At the PBEsol level, Al₂BaB₂O₇ (No. 155) (+3% biaxial strain in the (0001) plane) shows a unit-cell edge length a of 5.167 Å, a cell length c of 23.75 Å, a mass per unit volume of 2.947 g/cm³, a nearest-neighbor distance averaged over all atoms of 1.580 Å, a shortest O–X distance (X in the first shell) of 1.384 Å and a longest O bond length in the first coordination shell of 1.686 Å. In experiments on unstrained Al2BaB2O7 (R32), a = 5.001, c = 24.378 Å. According to PBEsol, HgCu₂SiSe₄ (No. 82) (at 1 GPa) has a unit-cell edge length a of 5.580 Å, a cell length c of 11.20 Å, a mass per unit volume of 6.396 g/cm³, a nearest-neighbor distance averaged over all atoms of 2.370 Å, a shortest Se–X distance (X in the first shell) of 2.314 Å and a longest Se bond length in the first coordination shell of 2.623 Å. When HgCu2SiSe4 (wurtz-stannite, Pmn21) at ambient pressure is measured, the density is 6.248 g/cm³ (300 K, X-ray).